{"compound": "ordered Sn0.6Ge0.4", "space_group": "P4/mbm, no. 127", "method": "DFT (r2SCAN)", "lattice parameter along the a axis [angstrom]": 7.977, "c [angstrom]": 3.769, "density [g/cm3]": 6.944, "mean nearest-neighbour distance [angstrom]": 3.008, "shortest Ge–X distance (X in the first shell) [angstrom]": 2.996, "d_max from Ge to its first coordination shell [angstrom]": 3.289}
{"compound": "ZrSi3C2Ge2", "space_group": "R3m, no. 160", "method": "DFT (PBEsol)", "lattice parameter along the a axis [angstrom]": 3.067, "c [angstrom]": 43.74, "density [g/cm3]": 4.819, "mean nearest-neighbour distance [angstrom]": 2.144, "shortest Si–X distance (X in the first shell) [angstrom]": 1.852, "d_max from Si to its first coordination shell [angstrom]": 2.671}
{"compound": "wurtzite-derived magnesium germanium nitride", "system": "(001) in-plane biaxial strain of +3%", "measured": "MgGeN2 (Pna21): a = 5.502, b = 6.625, c = 5.184 Å (293 K, powder XRD, on the paper's own axes); unstrained MgGeN2 (Pna21): density = 4.41 g/cm³ (X-ray density, X-ray powder diffraction)", "method": "DFT (PBEsol)", "lattice parameter along the a axis [angstrom]": 5.664, "cell parameter along the b axis [angstrom]": 6.819, "c [angstrom]": 5.069, "density [g/cm3]": 4.239, "mean nearest-neighbour distance [angstrom]": 1.938, "shortest N–X distance (X in the first shell) [angstrom]": 1.868}
{"compound": "Mg3SSeTe", "space_group": "P3m1", "system": "at 0.5 GPa", "method": "DFT (PBE)", "lattice parameter along the a axis [angstrom]": 4.260, "c [angstrom]": 10.51, "density [g/cm3]": 3.131, "mean nearest-neighbour distance [angstrom]": 2.558, "shortest Te–X distance (X in the first shell) [angstrom]": 2.722, "d_max from Te to its first coordination shell [angstrom]": 2.793}
{"compound": "In2AlAsSb2", "space_group": "Pm", "system": "-0.5% biaxial strain in the (010) plane", "method": "DFT (PBE)", "lattice parameter along the a axis [angstrom]": 7.741, "cell parameter along the b axis [angstrom]": 4.491, "c [angstrom]": 10.95, "density [g/cm3]": 5.015, "mean nearest-neighbour distance [angstrom]": 2.663, "shortest Al–X distance (X in the first shell) [angstrom]": 2.597}
{"compound": "SrFe2PbO6", "space_group": "P4/mmm, no. 123", "system": "pressure: 4 GPa", "method": "DFT (LDA)", "lattice parameter along the a axis [angstrom]": 3.739, "c [angstrom]": 7.473, "density [g/cm3]": 7.988, "mean nearest-neighbour distance [angstrom]": 2.019, "shortest Sr–X distance (X in the first shell) [angstrom]": 2.627, "d_max from Sr to its first coordination shell [angstrom]": 2.644}
{"compound": "W2Mo5N7", "space_group": "P-6m2, no. 187", "method": "DFT (r2SCAN)", "lattice parameter along the a axis [angstrom]": 2.865, "c [angstrom]": 20.03, "density [g/cm3]": 11.03, "mean nearest-neighbour distance [angstrom]": 2.173}
{"compound": "Fe14CoNi", "space_group": "Cmmm, no. 65", "method": "DFT (PBE)", "lattice parameter along the a axis [angstrom]": 5.688, "cell parameter along the b axis [angstrom]": 8.056, "c [angstrom]": 8.060, "density [g/cm3]": 8.088, "mean nearest-neighbour distance [angstrom]": 2.459, "shortest Co–X distance (X in the first shell) [angstrom]": 2.449}
{"compound": "RuCo", "space_group": "Cm, no. 8", "method": "DFT (PBEsol)", "lattice parameter along the a axis [angstrom]": 10.98, "cell parameter along the b axis [angstrom]": 2.578, "c [angstrom]": 5.120, "density [g/cm3]": 11.31, "mean nearest-neighbour distance [angstrom]": 2.498, "conventional unit-cell parameter β [°]": 103.4}
{"compound": "Pb5C4Ge", "space_group": "P3m1", "system": "at 2 GPa", "method": "DFT (r2SCAN)", "lattice parameter along the a axis [angstrom]": 3.821, "c [angstrom]": 16.24, "density [g/cm3]": 9.353, "mean nearest-neighbour distance [angstrom]": 2.329, "shortest C–X distance (X in the first shell) [angstrom]": 2.260, "d_max from C to its first coordination shell [angstrom]": 2.331}
{"compound": "MnSO3F", "space_group": "P21/c, no. 14", "method": "PBE+U", "lattice parameter along the a axis [angstrom]": 5.051, "cell parameter along the b axis [angstrom]": 5.690, "c [angstrom]": 12.84, "conventional unit-cell parameter β [°]": 108.1}
{"compound": "Ta3Ge2Si4", "space_group": "C2", "system": "-1% uniaxial strain along [100]", "method": "DFT (PBE)", "lattice parameter along the a axis [angstrom]": 4.826, "cell parameter along the b axis [angstrom]": 8.460, "c [angstrom]": 6.674, "density [g/cm3]": 9.758, "mean nearest-neighbour distance [angstrom]": 2.598, "shortest Ta–X distance (X in the first shell) [angstrom]": 2.622}